Calculated properties

Formula, Space group, Case, Theory, Remark, Result, measured
ordered Ba0.5Sr0.5Ga4, "C2/m, #12", -, RPBE, -, calculated bandgap energy 0.00 eV, -
Cr3FeO7, "R-3, #148", -, DFT (r2SCAN), -, maximum site-projected spin moment 3.970 μB, -
SSeSn, -, "2D sheet, biaxial in-plane strain ε = +1.6%", PBE+rVV10L, -, elastic strain energy 5.164 meV/atom; mean in-plane 2D stress (positive = tensile) 1.236 N/m, -
LaMn9Si2, "I41/amd, #141", -, DFT (PBE), -, maximum site-projected spin moment 2.340 μB, -
FeMnNi9Pt, "P4mm, #99", "+2% (110) biaxial strain, out-of-plane dimension fixed", DFT (PBE), -, average DOS within approximately ±0.4 eV of the Fermi level 1.158 states/eV per atom; spin polarization ratio near the Fermi energy -45.41 %; maximum site-projected spin moment 3.454 μB; elastic strain energy 12.43 meV/atom; ⟨σ_∥⟩ (tension positive) 8.164 GPa, -
CCrHfSi, "R3m, #160", at a pressure of 6 GPa, DFT (PBE), -, calculated bandgap energy 0.00 eV, -
ordered Ge0.5Si2.5N4, "Pm, #6", +1% (010) biaxial strain, DFT (PBEsol), -, calculated smallest direct gap 3.985 eV, -
Ag4CSrTe, "R3m, #160", -, r²SCAN+D4, doubtful: it includes the strain energy of another functional's geometry, heat of formation 0.23 eV atom⁻¹, -
Ca3Mg3N4, "P2/m, #10", -, DFT (PBE), -, bulk modulus K 76 GPa, -
HfS2SnTe2, -, "2D sheet, +3% in-plane uniaxial strain perpendicular to the shortest lattice vector", DFT (PBE), doubtful, E_vac − E_F 5.32 eV, -
SnPbSi2O8, Pm, on the lattice of SnGeSi2O8, TPSS, -, electron effective mass 0.39 mₑ, -
B1 mercury telluride, -, -, r²SCAN+rVV10, -, average DOS within approximately ±0.2 eV of the Fermi level 0.559 states/eV per atom; Fermi velocity averaged over the Fermi surface 7.975 10⁵ m/s, -
KMgSb, "P4/nmm, #129", -1.5% (110) biaxial strain, DFT (LDA), -, cell volume per atom 29.3 Å³/atom, unstrained KMgSb (P4/nmm): volume = 31.65 Å³/atom (diffraction)
AlC4SiZr6, "P-6m2, #187", -, MACE-MPA-0 (machine-learned potential), -, heat of formation -0.78 eV atom⁻¹, -
B5NP4, "Cm, #8", -, PET-OMat-S (machine-learned potential), -, Voigt–Reuss–Hill shear modulus 135.7 GPa; Young's modulus (Voigt–Reuss–Hill average) 322.5 GPa; Poisson's ratio (Hill) 0.188; empirical-model Hv 20.49 GPa; polycrystalline P-wave velocity 10.79 km/s; shear sound speed (polycrystalline) 6.685 km/s, -
Cd2MnO4, "Fmmm, #69", at a pressure of 7.5 GPa, DFT (PBEsol), -, magnetic moment per atom 0.00 μB/atom, -